SrPbCu2P2 (space group P-3m1) by DFT (PBEsol) => formation enthalpy -0.5 eV atom⁻¹
Cu2VTeS3 (space group Cm, #8), biaxial ε∥ = +0.75%, (001) plane by rVV10 (remark: without LO-TO splitting) => top zone-centre optical mode 444 cm-1
Na3H2F (space group P-3m1) by DFT (PBEsol) => C13 14.87 GPa, C33 61.88 GPa, C44 22.41 GPa, Poisson's ratio (Hill) 0.197, longitudinal wave speed cL in a polycrystal 5.726 km/s, aggregate shear-wave velocity VS 3.518 km/s
CaAuP (space group P63/mmc, #194) by DFT (PBEsol) => lowest Γ-point phonon frequency excluding acoustic modes (imaginary reported as negative) 58.85 cm-1
In4N3Sb (space group Pm) by HSE06 hybrid DFT => formation enthalpy 0.3 eV atom⁻¹
AgV4GaC2 (space group P-6m2, #187) by DFT (PBEsol) => density of states within about 0.2 eV of the Fermi energy 0.507 states/eV per atom, G_VRH 103.8 GPa, E_VRH 262.1 GPa, C11 355.8 GPa, C12 95.07 GPa, C13 109.2 GPa
Ga3AsSb2 (space group Imm2, #44) by DFT-LDA (remark: doubtful: it includes the strain energy of another functional's geometry) => formation enthalpy -0.2 eV atom⁻¹
Ba3GaO (space group Pm-3m, #221) by rMS-RPBEl => formation enthalpy -1.1 eV atom⁻¹
MoCo4Al3 (space group P4/mmm, #123) by r2SCAN+rVV10 => formation enthalpy -0.4 eV atom⁻¹
LaY3Te4F4 (space group P2/m, #10) by DFT-LDA (remark: doubtful: it includes the strain energy of another functional's geometry) => ΔE_mix vs. R-3m LaTeF and R-3m YTeF 46.11 meV atom⁻¹
Pb3O4 (space group Pbam), -1.5% biaxial strain in the (100) plane by PET-OMat-S (machine-learned potential) => average volume per atom 17 Å³/atom; vs lab value: unstrained Pb3O4 (P42/mbc): volume 18.20 Å³/atom (293 K, diffraction)
Cu2Al (space group P-3m1) by HSE06 hybrid DFT => density of states within about 0.2 eV of the Fermi energy 0.170 states/eV per atom
LaLuTa2O8 (space group C2, #5) by DFT-LDA (remark: doubtful) => conduction-band effective mass 1.34 m_0
Ni6InSn (space group P-6m2) by DFT (PBEsol) => density of states within about 0.2 eV of the Fermi energy 1.059 states/eV per atom, G_VRH 71.07 GPa, E_VRH 188.9 GPa, C11 279.4 GPa, C12 138.1 GPa, C13 123.8 GPa
Ag2Zn (space group I4/mmm, #139), (100) in-plane biaxial strain of +2.4%, no out-of-plane cell relaxation by WC => theoretical electronic band gap 0.0 eV
rock-salt ZnO (space group Fm-3m), +1.5% biaxial strain in the (110) plane, other dimensions held by PET-OMAD-S (machine-learned potential) => strain energy 5.131 meV atom⁻¹, average in-plane normal stress (+ tensile, − compressive) 5.506 GPa
Rb2AuAgTe2 (space group C2/m, #12) by r2SCAN meta-GGA => lowest Γ-point phonon frequency excluding acoustic modes (imaginary reported as negative) 12.19 cm-1, ε∞ (isotropic average) 4.577, mean long-wavelength refractive index 2.139
PbZn3Se2Te2 (space group R3m, #160) by r2SCAN meta-GGA => theoretical minimum direct energy gap 1.045 eV
Ca2CuPtN (space group P4/mmm, #123) by DFT (PBEsol) => bulk modulus K 89 GPa
YCuOTe (space group P4/nmm) by PET-OMAD-S (machine-learned potential) => lowest Γ-point phonon frequency excluding acoustic modes (imaginary reported as negative) 56.05 cm-1
HfWNb2C4 (space group Pmmm, #47) by DFT (PBEsol) => bulk modulus K 319 GPa
CdZr2N (space group R-3m) by MS-PBEl => density of states within about 0.2 eV of the Fermi energy 0.486 states/eV per atom, average band velocity magnitude at EF 4.196 10⁵ m/s
SnGe7Si4 (space group P1, #1) by PET-MAD-S 1.6 (machine-learned potential) => formation enthalpy 0.0 eV atom⁻¹
LuBiO4 (space group C2/c, #15) by SevenNet-l3i5 (machine-learned potential) => bulk modulus K 114 GPa